Computed values

compound; symmetry; case; method; remark; result; measured
Mg5SSe3Te; Imm2; -; SevenNet-l3i5+D3(BJ) (machine-learned potential); -; volume 26 Å³/atom; -
K2Sn2O3; I213; Bi atom occupying a Sn lattice site (BiSn), 1 in 8; LAK; doubtful; computed widest gap near the Fermi level 0.632 eV; -
ZrTiGe2Si2; C2; -; GGA-PBEsol; -; density of states within about 0.2 eV of the Fermi level 0.354 states/eV per atom; -
Cd3Be3S5Se; P3m1; neutral missing Cd atom (VCd) (site 2 of 3), 36-atom cell, from the pure elements; GGA-PBEsol; -; formation energy 3.0 eV; -
Ge8S2Se3Te3; Pm; -; r²SCAN; -; "computed widest gap near the Fermi level 0.721 eV; computed gap between filled and empty levels 0.721 eV"; -
NiAuSn2; P-3m1; (11-20) surface plane, 10.4 Å film; GGA-PBE; -; density of states within about 0.2 eV of the Fermi level 0.606 states/eV per atom; -
InGaSb2; Cm; -; r²SCAN; -; computed band gap 0.0 eV; Ga0.5In0.5Sb (alloy, F-43m): band gap 0.34 eV
GaSb3Se2Te4; -; freestanding sheet; GGA-PBEsol; doubtful; ionization potential 4.9 eV; -
MgCdZn3S5; R3m; (11-20) surface plane, 7.7 Å film; r²SCAN; doubtful: it includes the strain energy of another functional's geometry; surface energy 0.5 J/m2; -
MgSi; P-1; (010) surface plane, 11.5 Å film; RPBE; -; density of states within about 0.2 eV of the Fermi level 0.242 states/eV per atom; -
wurtzite BP; -; -; GGA-PBE; -; "lattice constant a 3.198 Å; lattice constant c 5.303 Å; density 2.954 g/cm³; mean distance to the nearest neighbour 1.963 Å; shortest distance between two atoms 1.963 Å"; BP (cubic, F-43m): density 2.97 g/cm³ (theoretical density)
ZrTaAlC; P-3m1; Pb substituting for Al, 25% Pb; GGA-PBE; -; density of states within about 0.4 eV of the Fermi level 0.397 states/eV per atom; -
Ru4Pb4O13; I-4m2; neutral missing O atom (VO) (site 1 of 3), 42-atom cell; r²SCAN; -; density of states within about 0.4 eV of the Fermi level 0.530 states/eV per atom; -
CaAgAs; P-62m; -; DFT-LDA; -; formation energy -0.9 eV/atom; -
Ge3Si3N8; Imm2; In atom occupying a Si lattice site (InSi) (4-fold site), 1 in 6; GGA-PBE; doubtful; "net spin moment of the cell 0.147 μB; largest spin moment on one atom 0.022 μB"; -
HfZrO4; P21/m; -; SevenNet-0 (machine-learned potential); -; volume 12 Å³/atom; -
TaMn; Cmmm; (100) surface plane, 9.6 Å film; GGA-PBE; -; surface energy 2.3 J/m2; -
GaB2N3; Imm2; (100) surface, 8.2 Å film; GGA-PBEsol; -; ionization potential 5.9 eV; -
BeBr2; Ibam; -; DFT-LDA; doubtful: it includes the strain energy of another functional's geometry; formation energy -1.3 eV/atom; formation enthalpy -84.5 kcal/mol (298 K)
Mo; Im-3m; (110) surface plane, 20.1 Å film; optB86b-vdW; doubtful: it includes the strain energy of another functional's geometry; surface energy 3.2 J/m2; Mo (Im-3m): mean surface energy 2.6 J/m²
MoSSe; Cm; freestanding sheet, 1 layer; PBE+D3(BJ); doubtful; electron affinity 3.8 eV; -
NbMoSe4; P-6m2; neutral Se-on-Nb antisite, 24-atom cell; PBE+D3(BJ); -; "mean outward shift of the defect site's first shell of neighbours 0.113 Å; largest shift of a host atom 0.145 Å"; -
HfZrS4; C2/m; freestanding sheet, 2 layers; PBE+D3(BJ); -; electron affinity 5.3 eV; -
tungstenite (WS2); P63/mmc; freestanding sheet, 1 layer; r²SCAN+rVV10; -; ionization potential 5.9 eV; WS2 (R3m): ionisation energy 5.74 eV (film, 1 layer)
SrLaI4; C2/c; (001) surface plane, 9.3 Å film; GGA-PBE; -; work function 2.5 eV; -
rutile-type SiO2; -; (100) surface plane, 8.4 Å film; PBEsol+D3(BJ); -; ionization potential 8.7 eV; SiO2 (amorphous): ionisation energy 9.4 eV
K; Im-3m; (110) surface plane, 7.5 Å film; GGA-PBEsol; -; density of states within about 0.2 eV of the Fermi level 0.892 states/eV per atom; -
spinel ZnIn2O4; -; -; GGA-PBE; -; volume 13 Å³/atom; -
C54 TiGe2; Fddd; (100) surface, 5.0 Å film; PET-MAD-S 1.6 (machine-learned potential); -; surface energy 1.5 J/m2; -
ScBi3O4Se2; Amm2; -; MACE-MPA-0 (machine-learned potential); doubtful: the cell and its end members may not have kept one structure; energy of mixing from Bi2O2Se and Sc2O2Se in the I4/mmm structure 35.13 meV/atom; -
LaYAl2O6; Imm2; Sr atom occupying a La lattice site (SrLa), 1 in 4; GGA-PBEsol; -; "computed widest gap near the Fermi level 4.284 eV; computed gap between filled and empty levels 0.000 eV"; -
delta-MoN; P63mc; Sn substituting for Mo (site 2 of 2), 1 in 16; DFT-LDA; -; density of states within about 0.4 eV of the Fermi level 0.447 states/eV per atom; -